fluorite-type AuIn₂; PBEsol; lattice constant a: 6.534 Å; density: 10.16 g/cm³; mean distance to the nearest neighbour: 2.829 Å; shortest distance from Au to its first shell of neighbours: 2.829 Å; longest distance from Au to its first shell of neighbours: 2.829 Å [experiment: a = 6.51 Å (CaF2 type), density = 10.3 g/cm³]
ZnTe [F-43m], at 1 GPa; PBEsol; lattice constant a: 6.029 Å; density: 5.848 g/cm³; mean distance to the nearest neighbour: 2.611 Å; shortest distance from Te to its first shell of neighbours: 2.611 Å; longest distance from Te to its first shell of neighbours: 2.611 Å; change in volume: -1.736 % [experiment: ZnTe (cubic, F-43m) at ambient pressure: a = 6.103 Å; ZnTe (zincblende, F-43m) at ambient pressure: density = 5.7 g/cm³]
tetragonal lithium beryllium phosphide (LiBeP) [P4/nmm, No. 129]; PBEsol; lattice constant a: 3.597 Å; lattice constant c: 5.991 Å; density: 2.010 g/cm³; mean distance to the nearest neighbour: 2.341 Å [experiment: a = 3.617, c = 6.032 Å (diffraction), density = 1.98 g/cm³ (anti-PbFCl type)]
fluorite-type LaH2 [Fm-3m], at 2.5 GPa; PBEsol; lattice constant a: 5.530 Å; density: 5.534 g/cm³; mean distance to the nearest neighbour: 2.395 Å; shortest distance from H to its first shell of neighbours: 2.395 Å; longest distance from H to its first shell of neighbours: 2.395 Å; change in volume: -3.448 % [experiment: LaH2 (fcc, Fm-3m) at ambient pressure: a = 5.669 Å, density = 5.14 g/cm³]
HfSiC2 [P-4m2]; PBEsol; lattice constant a: 3.285 Å; lattice constant c: 4.793 Å; density: 7.405 g/cm³; mean distance to the nearest neighbour: 1.989 Å; shortest distance from C to its first shell of neighbours: 1.941 Å; longest distance from C to its first shell of neighbours: 2.133 Å
MgAl₂O₄ spinel, pressurized to 1.5 GPa; PBEsol; lattice constant a: 8.085 Å; density: 3.576 g/cm³; mean distance to the nearest neighbour: 1.922 Å; shortest distance from O to its first shell of neighbours: 1.919 Å; longest distance from O to its first shell of neighbours: 1.938 Å; change in volume: -0.764 % [experiment: MgAl2O4 (spinel, Fd-3m) at ambient pressure: a = 8.083 Å (powder, 294 K, quenched from 1273 K, X-ray diffraction), density = 3.6 g/cm³ (298 K)]
orthorhombic lithium carbide (LiC) [Immm, No. 71], +1.6% (001) biaxial strain; PBEsol; lattice constant a: 3.629 Å; lattice constant b: 4.882 Å; lattice constant c: 5.276 Å; density: 1.347 g/cm³; mean distance to the nearest neighbour: 1.733 Å; shortest distance from C to its first shell of neighbours: 1.261 Å [experiment: LiC (Immm): a = 3.656, b = 4.834, c = 5.442 Å (single crystal, powder X-ray diffraction, on the paper's own axes); unstrained LiC (orthorhombic, Immm): density = 1.3 g/cm³]
rhombohedral NaHF₂ [R3̄m, No. 166], pressurized to 6 GPa; PBEsol; lattice constant a: 3.230 Å; lattice constant c: 13.77 Å; density: 2.483 g/cm³; mean distance to the nearest neighbour: 1.398 Å; shortest distance from Na to its first shell of neighbours: 2.198 Å; longest distance from Na to its first shell of neighbours: 2.198 Å [experiment: NaHF2 (R-3m) at ambient pressure: a = 3.474, c = 13.75 Å (diffraction), density = 2.14 g/cm³]
beta-BaCu₂S₂, -1.5% (001) biaxial strain; PBEsol; lattice constant a: 3.782 Å; lattice constant c: 12.56 Å; density: 6.076 g/cm³; mean distance to the nearest neighbour: 2.522 Å; shortest distance from Ba to its first shell of neighbours: 3.187 Å; longest distance from Ba to its first shell of neighbours: 3.187 Å [experiment: unstrained BaCu2S2 (I4/mmm): a = 3.91 Å]
2H-SnS₂, +0.5% (0001) biaxial strain; PBE+D3(BJ); lattice constant a: 3.686 Å; lattice constant c: 5.758 Å; density: 4.481 g/cm³; mean distance to the nearest neighbour: 2.588 Å; shortest distance from S to its first shell of neighbours: 2.588 Å; longest distance from S to its first shell of neighbours: 2.588 Å [experiment: unstrained SnS2 (berndtite C6, P-3m1): a = 3.639, c = 5.868 Å; unstrained SnS2 (hexagonal, P-3m1): density = 4.51 g/cm³]
layered LiCoO2 [R-3m]; PBEsol; lattice constant a: 2.815 Å; lattice constant c: 13.82 Å; density: 5.143 g/cm³; mean distance to the nearest neighbour: 1.952 Å; shortest distance from Co to its first shell of neighbours: 1.908 Å; longest distance from Co to its first shell of neighbours: 1.908 Å [experiment: a = 2.816, c = 14.053 Å (layered rhombohedral, hexagonal setting, powder XRD), density = 5.05 g/cm³ (layered rhombohedral)]
cubic BAs; PBEsol; lattice constant a: 4.778 Å; density: 5.222 g/cm³; mean distance to the nearest neighbour: 2.069 Å [experiment: a = 4.777 Å (cubic, 298 K), density = 5.22 g/cm³ (zincblende, 300 K)]
rock-salt TiN [Fm3̄m, No. 225]; PBEsol; lattice constant a: 4.204 Å; density: 5.532 g/cm³; mean distance to the nearest neighbour: 2.102 Å; shortest distance from Ti to its first shell of neighbours: 2.102 Å; longest distance from Ti to its first shell of neighbours: 2.102 Å [experiment: a = 4.24 Å, density = 5.43 g/cm³ (face-centred cubic)]
rhombohedral rubidium yttrium sulfide (RbYS₂) [R3̄m, No. 166]; PBEsol; lattice constant a: 4.017 Å; lattice constant c: 22.66 Å; density: 3.753 g/cm³; mean distance to the nearest neighbour: 2.876 Å; shortest distance from S to its first shell of neighbours: 2.743 Å; longest distance from S to its first shell of neighbours: 2.743 Å [experiment: a = 4.044 Å (X-ray diffraction)]
δ′-NbN [P63/mmc], -1% biaxial strain in the (0001) plane; PBEsol; lattice constant a: 2.929 Å; lattice constant c: 5.537 Å; density: 8.630 g/cm³; mean distance to the nearest neighbour: 2.186 Å; shortest distance from Nb to its first shell of neighbours: 2.186 Å; longest distance from Nb to its first shell of neighbours: 2.186 Å [experiment: unstrained NbN (hexagonal): density = 8.4 g/cm³; unstrained NbN (δ', anti-NiAs type, P63/mmc): a = 2.968, c = 5.535 Å (nominal formula, NbNx)]
rhombohedral ordered Ta₀.₅Nb₀.₅C [R3̄m, No. 166]; PBEsol; lattice constant a: 3.144 Å; lattice constant c: 15.40 Å; density: 11.25 g/cm³; mean distance to the nearest neighbour: 2.218 Å